Q: What does GW (G0W0@PBE) give for Mg3ZnO4 (Pm-3m)?
A: The calculated direct gap E_g,dir is 5.497 eV.

Task: estimate the PBEsol result for HfTaCN (P4/mmm).
Answer: formation enthalpy -1.15 eV/atom

Task: estimate the PBEsol result for K2PdC2 (P-3m1) (remark: without LO-TO splitting).
Answer: highest optical phonon frequency at Γ 1828 cm-1
In the lab, it shows a highest zone-centre phonon of 1850 cm⁻¹ (powder, Raman).

Q: What does r2SCAN give for rutile RuO2 (ε_biax = +3% in the (001) plane)?
A: The DOS within ~0.2 eV of E_F is 0.616 states/eV per atom, the energy difference ΔE with respect to the unstrained lattice is 24.33 meV atom⁻¹ and the half-trace of the in-plane stress tensor (compression negative) is 11.56 GPa.

Q: What does PBEsol give for CaF2 (Fm-3m) (pressure: 5 GPa)?
A: The m_e* is 0.55 m_e.

Q: What does SevenNet-0 (machine-learned potential) give for Ta2NbCN2 (P3m1)?
A: The lowest ω_opt(Γ) (< 0 if imaginary) is 75.19 cm-1.

Task: estimate the GW (G0W0@PBEsol) result for layered LiCoO2.
Answer: calculated direct gap E_g,dir 1.891 eV

Q: What does LDA give for antifluorite Na2Se (Fm-3m) (ε_biax = +2% in the (110) plane)?
A: The calculated band gap E_g is 1.96 eV.

Task: estimate the LDA result for D03 LaMg3.
Answer: DOS within ~0.2 eV of E_F 0.519 states/eV per atom and mean Fermi velocity ⟨v_F⟩ 5.378 10⁵ m/s

Task: estimate the r2SCAN result for HfNiGe (F-43m).
Answer: calculated direct gap E_g,dir 1.551 eV

Task: estimate the rSCAN result for LiAlSi (F-43m) (pressure: 2.5 GPa).
Answer: average volume per atom 16.7 Å^3/atom
As measured, LiAlSi (F-43m) at ambient pressure has a volume of 17.38 Å³/atom (diffraction).

Task: estimate the PBEsol result for ScGaAl2N4 (P-42m) (ε_biax = +1.2% in the (001) plane).
Answer: calculated direct gap E_g,dir 3.243 eV

Q: What does PBEsol give for Ta2CuAl5 (P4/mmm)?
A: The formation enthalpy is -0.20 eV/atom.

Q: What does PET-OMAD-S (machine-learned potential) give for inverse perovskite Sr3NSb?
A: The VRH Poisson's ratio is 0.162, the longitudinal sound velocity v_l (polycrystalline) is 4.716 km/s, the shear sound speed (polycrystalline) is 2.996 km/s and the Θ_D (elastic) is 326.9 K.

Q: What does PBEsol give for AlBN2 (P-4m2) (+3% biaxial strain in the (001) plane)?
A: The shear sound speed (polycrystalline) is 7.190 km/s and the Θ_D (elastic) is 1164 K.

Q: What does PBEsol give for B2 CoAl (Pm-3m) (+2% uniaxial strain along [001], other dimensions held)?
A: The avg. NN distance r_NN is 2.461 Å, the min. Co–1NN distance is 2.461 Å and the distance from Co to its farthest first-shell neighbor is 2.461 Å.

Q: What does LDA give for CaBe2P2 (P-3m1)?
A: The formation enthalpy is -0.79 eV/atom.

Task: estimate the PBEsol result for α-ZnAl2S4 (remark: without LO-TO splitting).
Answer: highest optical phonon frequency at Γ 443 cm-1

Task: estimate the PET-OMAD-S (machine-learned potential) result for MgGeN2 (P3m1).
Answer: bulk elastic modulus 136 GPa

Q: What does PBEsol give for NaZnF3 (Pm-3m)?
A: The VRH Poisson's ratio is 0.330, the longitudinal sound velocity v_l (polycrystalline) is 5.710 km/s, the shear sound speed (polycrystalline) is 2.873 km/s and the Θ_D (elastic) is 410.7 K.

Task: estimate the HSE06@PBE result for K2SrC2O6 (R-3m).
Answer: calculated band gap E_g 5.80 eV

Task: estimate the PBEsol result for WNbAlC (P-6m2).
Answer: DOS within ~0.2 eV of E_F 0.386 states/eV per atom, G_VRH 130.5 GPa, polycrystalline Young's modulus (Hill) 323.2 GPa, second-order elastic constant C11 361.3 GPa, second-order elastic constant C12 89.78 GPa and second-order elastic constant C13 153.6 GPa

Task: estimate the PBEsol result for In2AlP3 (I-4m2).
Answer: average volume per atom 23.6 Å^3/atom

Q: What does PET-OMat-S (machine-learned potential) give for B1 ZnTe?
A: The formation enthalpy is -0.18 eV/atom.
In the lab, ZnTe (F-43m) shows a formation enthalpy of -30 kcal/mol, or -0.65 eV/atom (298 K).

Task: estimate the PET-OMat-S (machine-learned potential) result for Au2AgSn (P-6m2).
Answer: lowest ω_opt(Γ) (< 0 if imaginary) 69.37 cm-1

Q: What does HSE06@PBE give for ZnCO3 (R-3c) (same cell size and shape as CdCO3)?
A: The calculated band gap E_g is 4.33 eV.

Task: estimate the PBEsol result for B2 RuAl (ε_biax = +1.6% in the (001) plane) (remark: without LO-TO splitting).
Answer: highest optical phonon frequency at Γ 312 cm-1

Q: What does r2SCAN give for Pt2Si (I4/mmm)?
A: The average volume per atom is 15.4 Å^3/atom.
Measurements on it find a volume of 15.49 Å³/atom (diffraction).

Q: What does rev-vdW-DF2 give for graphite (C) (P63/mmc) (ε_biax = -0.5% in the (0001) plane)?
A: The G_VRH is 116.8 GPa, the polycrystalline Young's modulus (Hill) is 284.5 GPa, the second-order elastic constant C11 is 1105 GPa, the second-order elastic constant C12 is 204.7 GPa, the second-order elastic constant C13 is -1.12 GPa and the second-order elastic constant C33 is 43.49 GPa.
Measurements on unstrained C (P63/mmc) find a C33 of 36.5 GPa. Measurements on unstrained C (graphite, P63/mmc) find a shear modulus of 9.7 GPa (polycrystal, 298 K, isotropic graphite, extrapolated to zero porosity), a Young's modulus of 1000 GPa (single crystal, whisker, tensile modulus along whisker axis), a C11 of 1109 GPa, a C12 of 180 GPa (single crystal, 293 K) and a C13 of 15 GPa (single crystal, 293 K).

Q: What does r2SCAN give for TaZrC2 (P-4m2)?
A: The DOS within ~0.2 eV of E_F is 0.328 states/eV per atom and the mean Fermi velocity ⟨v_F⟩ is 5.971 10⁵ m/s.

Task: estimate the PBE result for NbIr3 (Pm-3m).
Answer: calculated band gap E_g 0.00 eV

Task: estimate the PBEsol result for LiNCO (R3m) (remark: doubtful: the cell is unstable against strain in DFT).
Answer: second-order elastic constant C11 45.46 GPa, second-order elastic constant C12 29.41 GPa, second-order elastic constant C13 14.60 GPa, second-order elastic constant C33 154.2 GPa and second-order elastic constant C44 -13.19 GPa